First-principles data

SevenNet-0 (machine-learned potential) gives TaNb$_{3}$N$_{4}$ (space group P$\bar{6}$m2) a lowest optical phonon frequency at Γ (imaginary shown as negative) of 75.22 cm-1.
When the (10-10) surface of ZnO (P63mc) is measured, the ionisation energy is 8 eV ((10-10) face). HSE06@PBE gives the (10$\bar{1}$0) facet of wurtzite zinc oxide (11.4-Å-thick slab) a VBM depth below vacuum of 7.2 eV.
r²SCAN gives the (110) facet of B2 CoFe (10.0-Å-thick slab) a density of states N(E) averaged over approximately E$_{F}$ ± 0.2 eV of 0.415 states/eV per atom, a spin polarisation in the vicinity of the Fermi level of -33.33 % and a largest on-site spin moment of 3.132 Bohr magnetons.
rev-vdW-DF2 predicts that a sheet of 3R-NbSe2 (space group R3m) (3 layers) (remark: doubtful: the k-mesh, or the interpolation on it, may be too coarse) has a density of states N(E) averaged over approximately E$_{F}$ ± 0.2 eV of 0.912 states/eV per atom.
HSE gives the (100) facet of LaSi$_{2}$TaO$_{8}$ (space group I$\bar{4}$m2) (10.3-Å-thick slab) a CBM depth below vacuum of 3.5 eV.
r²SCAN predicts that FeSbO4 (space group F222) has a unit-cell edge length a of 5.474 Å, a lattice parameter b of 5.476 Å and a unit-cell parameter c of 9.887 Å.
r²SCAN gives the (100) facet of ZrGa$_{3}$ (space group I4/mmm) (7.8-Å-thick slab) a calculated energy band gap of 0.0 eV.
GGA-PBE predicts that a neutral Mo-on-W antisite (site 1 of 2) in W3MoSi8 (space group Cmmm) (36-atom cell) has a density of states N(E) averaged over approximately E$_{F}$ ± 0.4 eV of 0.134 states/eV per atom.
HSE06@PBE predicts that Bi$_{3}$AlO$_{6}$ (space group R3) has a calculated widest DOS gap near the Fermi level E$_{F}$ of 3.444 eV and a calculated energy of the lowest unoccupied state relative to the highest occupied state of 3.444 eV.
GGA-PBEsol gives the (110) facet of NbRu$_{2}$Al (space group P4/mmm) (4.3-Å-thick slab) (remark: doubtful: it includes the strain energy of another functional's geometry) a surface energy of 2.5 J/m2.
GGA-PBEsol gives NaHfGa$_{8}$ (space group C2/m) a shortest nearest-neighbor distance of 2.621 Å.
GGA-PBEsol predicts that the (0001) facet of A-type scandium oxide (16.6-Å-thick slab) has an average nearest-neighbour interatomic distance of 2.098 Å, an extent of the slab's atomic coordinates along the surface normal of 15.14 Å and a shortest nearest-neighbor distance of 2.020 Å.